HfTaNi4Si4 in Cmmm (at 20 GPa) was studied in r2SCAN, where its minimum optical phonon frequency ω_min at the Γ point (imaginary modes negative) equals 109.8 cm⁻¹.

Mg6AgSn in P4/mmm was studied in LDA, where its formation energy equals -0.1 eV atom⁻¹.

CuAu-I ordered InGaAs2 in P-4m2 was studied in BLYP, where its mean atomic volume equals 28 Å³ per atom.

Within PBEsol, Li2MgGa in Fm-3m is found to have a mean atomic volume of 16 Å³ per atom.

Within r2SCAN, LiIr in P-6m2 is found to have a mean atomic volume of 13 Å³ per atom. Experimentally, it has a volume of 13.36 Å³/atom (diffraction).

CsCuSe in Cmcm (uniaxial strain ε = -1.2% along [100]) was studied in optPBE-vdW, where its minimum optical phonon frequency ω_min at the Γ point (imaginary modes negative) equals 22.04 cm⁻¹.

Within r2SCAN, MgAuZn2 in I-4m2 is found to have an elastic constant C13 of 84.90 GPa, an elastic constant C33 of 111.0 GPa, an elastic constant C44 of 43.34 GPa, a Drude plasma energy ħω_p averaged over directions of 7.589 eV, an in-plane Drude plasma frequency of 7.998 eV and a Drude plasma frequency for light polarized along c of 6.698 eV.

Within CHGNet 0.3.0 (machine-learned potential), antiperovskite Ni3ZnC (+1.6% (001) biaxial strain, out-of-plane dimension fixed) is found to have an elastic strain energy of 7.885 meV/atom and a direction-averaged in-plane stress σip (positive for tension) of 6.431 GPa.

Within r²SCAN+D3(BJ), Ga3AlP3Sb in R3m is found to have a calculated electronic band gap of 0.3 eV.

Zr2Ti3VO2 in Imm2 (-3.6% strain along [010], no Poisson relaxation) was studied in WC, where its electronic density of states near the Fermi level (within about 0.2 eV) equals 0.637 states/eV per atom.

Within mBEEF, zinc-blende ZnSe in F-43m (+0.75% uniaxial strain along [110]) is found to have a mean atomic volume of 23 Å³ per atom. Experimentally, unstrained ZnSe (F-43m) has a volume of 22.76 Å³/atom (diffraction).

Sc2SeS in R-3m was studied in r2SCAN, where its formation energy equals -2.0 eV atom⁻¹.